Calculated properties

Q: What does r²SCAN+rVV10 give for BiSb3Te6 (space group Pm)?
A: The elastic shear modulus is 19 GPa and the Young's modulus is 47 GPa.
Experimentally, BiSb3Te6 (alloy, R-3m) has a shear modulus of 20 GPa (ultrasonic pulse-echo). Experimentally, Bi0.5Sb1.5Te3 (alloy, R-3m) has a Young's modulus of 42 GPa (polycrystal, hot pressed, PEM).

Q: What does an independent-particle absorption spectrum (r²SCAN+rVV10, shifted to HSE06's gap) give for Ga3O3N (space group R-3m)?
A: The calculated blueshift of the optical absorption onset from the electronic band gap is 0.76 eV, the Δn(589 nm) is 0.036 and the refractive index n (λ = 589 nm) is 2.05.

Task: estimate the r²SCAN+U result for monoclinic ZnFeGe2O6 (space group No. 15).
Answer: bulk modulus 112 GPa

Task: estimate the Boltzmann equation in r²SCAN result for orthorhombic beryllium silicon nitride.
Answer: wave-like tunneling fraction of the lattice thermal conductivity at 300 K from the Boltzmann transport equation with r2SCAN 0.17 %, max-to-min anisotropy ratio of the phonon thermal conductivity at 300 K from r²SCAN BTE calculations 1.04, lattice contribution to the thermal conductivity along the least conducting axis at 300 K, calculated by solving the BTE with the r²SCAN functional 140.96 W/(m K), mean fractional phonon linewidth at T = 300 K from r²SCAN Boltzmann transport calculations 0.16 % and average κL at 300 K (BTE, r2SCAN) 144.53 W/(m K)

Task: estimate the r2SCAN meta-GGA result for triclinic YWN2 (space group No. 2) (temperature: 300).
Answer: κL along c at 300 K (r2SCAN-BTE) 12.01 W/(m K)

Q: What does at 0 K, r²SCAN+rVV10 give for tetragonal germanium ditelluride (space group No. 122)?
A: The largest clamped electro-optic coefficient is 16.31 pm/V, the maximum n³r (clamped) is 594.0 pm/V and the clamped (n³r/ε)_max with ε along the field is 39.091 pm/V.

Q: What does r²SCAN+rVV10 give for CaRhP (space group Pnma)?
A: The mass density is 5.60 g/cm^3, the decomposition energy (negative if stable) is 83 meV atom⁻¹, the cohesive energy is 4.92 eV per atom and the total DOS at the Fermi energy is 0.44 per eV per atom.

Q: What does ensemble Monte Carlo (on r²SCAN's valleys corrected by HSE06, with an input set by hand) give for Zn2GeS4 (space group I-4) (bands: hse06, direction: fastest, kelvin: 300, field: 100, length: 50, height: 0.01) (remark: with an input chosen by hand)?
A: The longitudinal electron mobility (∥ E, Monte Carlo) is 150 cm²/(V s).

Q: What does HSE06 hybrid DFT give for monoclinic KTbGeS4 (space group No. 4) (remark: 4f levels left out)?
A: The calculated band gap is 3.5 eV.

Q: What does r2SCAN meta-GGA give for orthorhombic Y3AlSe6 (space group No. 36)?
A: The r2SCAN high-frequency relative permittivity is 6.63.

Q: What does r²SCAN+U give for monoclinic HfV2O6 (space group No. 12)?
A: The mean free path at which the normalized cumulative κph reaches 0.5 at 300 K in r²SCAN+U BTE calculations is 36.7 nm and the four-phonon contribution to the total scattering rate of heat-carrying phonons at 300 K (BTE, r2SCAN+U) is 8.9 %.

Task: estimate the r2SCAN meta-GGA result for trigonal SrGeTeO6 (space group No. 149).
Answer: mass density 5.25 g/cm^3, decomposition energy (negative if stable) -62 meV atom⁻¹ and cohesive energy 4.74 eV per atom